[r²SCAN] MoPd3 (R-3m, #166): magnetic moment per atom = 0.00 μB per atom
[r2SCAN+rVV10] Na3OI (P6_3/mmc, #194): magnetic moment per atom = 0.00 μB per atom
[HSE06] ZnBeGe2N4 (Pc): magnetic moment per atom = 0.00 μB per atom
[r2SCAN+rVV10] Ca2Zn3Ga5 (P-4m2, #115): magnetic moment per atom = 0.00 μB per atom
[r2SCAN+rVV10] HgTa2O6 (Pbcn, #60): magnetic moment per atom = 0.00 μB per atom
[r²SCAN] NdFe2Ge2 (I4/mmm) (remark: 4f moments left out): magnetic moment per atom = 1.07 μB per atom; vs lab value: saturation moment per atom = 0.64 μB (in a saturating field, along c, 2 K, SQUID magnetisation at 55 kOe)
[r2SCAN+rVV10] Co2PdNb4S12 (C2/m, #12): magnetic moment per atom = 0.00 μB per atom
[r²SCAN] CuSe6Cl2 (P-1, #2): magnetic moment per atom = 0.00 μB per atom
[r2SCAN+U] CoW3(PO4)6 (R3, #146) (remark: the magnetic order is undecided): magnetic moment per atom = 0.03 μB per atom
[optB86b-vdW] tetradymite (Bi2Te2S): magnetic moment per atom = 0.00 μB per atom
[r²SCAN] Rb2ZnAlF7 (Imma, #74): magnetic moment per atom = 0.00 μB per atom
[r²SCAN] HfTi7N8 (Fm-3m, #225): magnetic moment per atom = 0.00 μB per atom
[HSE06] SrO3 (Aea2, #41): magnetic moment per atom = 0.00 μB per atom
[r²SCAN] Mg2SeS (R-3m, #166): magnetic moment per atom = 0.00 μB per atom
[r²SCAN] CoIr2 (Immm, #71) (remark: the magnetic order is undecided): magnetic moment per atom = 0.54 μB per atom
[LDA] CaNi3 (R-3m, #166) (remark: the magnetic order is undecided): magnetic moment per atom = 0.00 μB per atom
[r2SCAN+rVV10] ethanedinitrile (C2N2) (Pbca, #61): magnetic moment per atom = 0.00 μB per atom
[r2SCAN+rVV10] La3Sn (Pm-3m, #221) (remark: the magnetic order is undecided): magnetic moment per atom = 0.15 μB per atom
[r²SCAN] Y3Sb (P42/n) (remark: the magnetic order is undecided): magnetic moment per atom = 0.00 μB per atom
[r²SCAN] Tb2Ni2Al (Immm, #71) (remark: 4f moments left out): magnetic moment per atom = 0.00 μB per atom
[LDA] Hf5RhSb2 (I4/mcm, #140): magnetic moment per atom = 0.00 μB per atom
[r²SCAN] ZrMnSi (Pnma, #62): magnetic moment per atom = 0.00 μB per atom
[r²SCAN] BaSrAuGe3 (Fmmm, #69): magnetic moment per atom = 0.00 μB per atom
[r²SCAN] ZrTi2O (Cmmm, #65): magnetic moment per atom = 0.00 μB per atom